Crystal, Space group, Case, Method, Remark, Calculated min. direct gap [eV], measured
AlGaN2, P3m1, -, PBE0@PBE, -, 4.772, -
CaZrS₃, Pnma, "(010) facet, film thickness 5.5 Å", HSE06@PBE, -, 2.936, -
Bi2Se3, Pnma, "(100) surface, 17.5 Å film", r²SCAN+rVV10, -, 1.320, bulk Bi2Se3 (R-3m): band gap = 0.3 eV (298 K)
ordered Sn₀.₅Ge₀.₅Se, P2₁/m, -, HSE06@PBE, -, 1.252, -
ordered WS₁.₅Se₀.₅, Cm, "two-dimensional crystal, 2-layer slab", r²SCAN+rVV10, -, 1.477, -
cuprite Cu₂O, -, -, HSEsol, -, 2.035, band gap = 2.17 eV (0 K)
β-Sn₃N₄, P6₃/m, "(0001) facet, film thickness 3.4 Å", HSEsol, -, 2.428, "bulk Sn3N4 (Fd-3m): band gap = 1.6 eV (powder, soft X-ray absorption and emission spectroscopy)"
ordered GaSe₀.₅S₀.₅, P3̄m1, "two-dimensional crystal, 1 monolayer", PBE+D3(BJ), -, 2.333, -
Y₃AlN₄, R3̄m, "(112̄0) facet, film thickness 8.3 Å", HSEsol, -, 1.395, -
CaCdS₂O₈, Amm2, "(010) facet, film thickness 6.9 Å", revPBE+D3, -, 4.070, -
Zn3SSeTe, P3m1, -, PBE+D3(BJ), -, 0.479, -
ordered AlP₀.₆As₀.₄, Imm2, "(100) facet, film thickness 5.9 Å", r²SCAN, -, 0.794, -
In2AlN3, Imm2, -, HSE06@PBE, -, 1.576, -
Ge₃SSeTe, Cm, "(010) facet, film thickness 6.0 Å", HSE06@PBE, -, 1.279, -
B1 BaS, -, "(110) facet, film thickness 17.8 Å", PBE0@PBE, -, 3.442, "bulk BaS (NaCl type, Fm-3m): smallest direct gap = 3.94 eV (single crystal, 2 K, direct gap at X point)"
ordered InSe₀.₅S₀.₅, P3m1, "two-dimensional crystal, 2-layer slab", PBE+D3, -, 1.323, -
AlN, -, "(112̄0) facet, film thickness 9.3 Å", PBE+D3, -, 2.985, "bulk AlN (hexagonal, P63mc): band gap = 6.28 eV (0 K)"
NbVO₅, Cm, "(010) facet, film thickness 5.5 Å", HSE03, -, 3.150, -
wurtzite-derived MgGeN₂, -, "(100) facet, film thickness 11.1 Å", PBE, -, 1.337, "MgGeN2 (Pna21): band gap = 4.28 eV (film, optical transmittance)"
A-type Y₂O₃, -, -, HSEsol, -, 5.914, "Y2O3 (cubic, Ia-3): band gap = 5.6 eV"
ordered Si₀.₅Ge₀.₅, Cm, "(010) facet, 6.0 Å thick hydrogen-passivated film", LDA, -, 1.456, -
SrBi₂O₆, P3̄1m, "(112̄0) facet, film thickness 11.1 Å", LDA, -, 0.687, -
SnSi₂Ge₃, Pmn2₁, "(100) facet, 4.1 Å thick hydrogen-passivated film", HSE06@PBE, -, 2.736, -
PbI₂, P4₂/mnm, "(001) facet, film thickness 4.7 Å", LDA, -, 2.458, bulk PbI2 (P-3m1): band gap = 2.4 eV (approximate)
Ge₅SiAsP₅, Cm, "two-dimensional crystal, 3-layer slab", HSE06@PBE, -, 1.342, -
InGaS2, P-3m1, "sheet, 3 layers", HSE06@PBE, -, 2.213, -
beta-Si₃N₄, -, "(0001) facet, film thickness 4.4 Å", r²SCAN, -, 1.798, "bulk Si3N4 (γ, spinel, Fd-3m): band gap = 5.05 eV (direct)"
MgSiO3, C2/m, "(100) surface, 12.6 Å film", HSE06@PBE, -, 6.463, "bulk MgSiO3 (enstatite, Pbca): band gap = 8.8 eV (300 K, normal-incidence specular reflectance)"
PbSnSeTe, R3m, -, HSE06@PBE, -, 0.163, -
ordered Hg₀.₅Zn₀.₅Te, R3m, "(112̄0) facet, film thickness 6.6 Å", PBE, -, 1.232, -
AlB₃N₄, P3m1, "(112̄0) facet, film thickness 4.1 Å", revPBE+D3(BJ), -, 1.804, -
B1 PbSe, -, "(110) facet, film thickness 10.9 Å", PBEsol, doubtful: the gap is so narrow that the bands may be crossed or inverted, 0.177, "bulk PbSe (rocksalt, Fm-3m): smallest direct gap = 0.29 eV (300 K)"